Computed values

Ba2TiSnO6 (Fm-3m) | HISS | ω_max(Γ) of the simulation cell: 804.8 1/cm
AlBP₂ (P3m1), +1% uniaxial strain parallel to [11-20] | r2SCAN | computed minimum direct band gap: 1.493 eV
NiMoNbTa (F-43m) | HSE06 | computed band gap: 0.00 eV
AuInO₂ (P6₃/mmc) | LDA (VWN) | near-Fermi-level density of states (DOS, window half-width ≈ 0.2 eV): 0.167 states/eV per atom
CuCNSe (P6₃mc) | r2SCAN | mean electronic dielectric constant ε∞: 4.549 | direction-averaged n(0): 2.133 | double refraction (ne − no): 0.436
Ta₄Zr₄Si₃Ge (Amm2) | LDA | near-Fermi-level density of states (DOS, window half-width ≈ 0.4 eV): 0.526 states/eV per atom
Fe₂BaC₂ (I4/mmm), +3% isotropic strain within the (001) plane | LDA | computed band gap: 0.00 eV
NbSi₂ (Cmcm) | r2SCAN (remark: without LO-TO splitting) | top zone-centre optical mode: 449 1/cm
NbBrCl (P3m1) | mTASK (remark: doubtful: the cells may be in different spin or electronic states, so their differences needn't come from the stated change) | computed band gap: 0.00 eV
Mg₂SiGeO₆ (C2/m) | TASK | electron effective mass: 0.45 m₀
Mg₂AsI (R3m) | PBEsol | harmonic mean of the directional hole effective masses: 0.355 m₀
MnCo2Al (Fm-3m) | HISS | magnetization M: 1.87 μB per atom; vs experiment: saturation moment per atom 1 μB
GaIn₂AsSb₂ (P3m1) | PBEsol | lowest ω_opt(Γ) (< 0 if imaginary): 24.04 1/cm
3R-MoTe₂, +1.5% isotropic strain within the (0001) plane | r2SCAN+rVV10 | computed band gap: 0.70 eV; vs experiment: unstrained MoTe2 (2H, P63/mmc): band gap 0.88 eV (300 K, infrared measurement at ambient conditions)
GaAl3N3P (Amm2) | r2SCAN | formation energy per atom: -0.97 eV/atom
HgMgNa₂F₆ (R3), -1% uniaxial strain parallel to [1-100] | r2SCAN | cell parameter a: 5.581 Å | c lattice constant: 14.59 Å | density: 4.838 g/cm3 | average nearest-neighbor distance: 2.069 Å | shortest center-to-vertex distance in the Na coordination polyhedron: 2.212 Å | first-shell Na bond distance (max.): 2.380 Å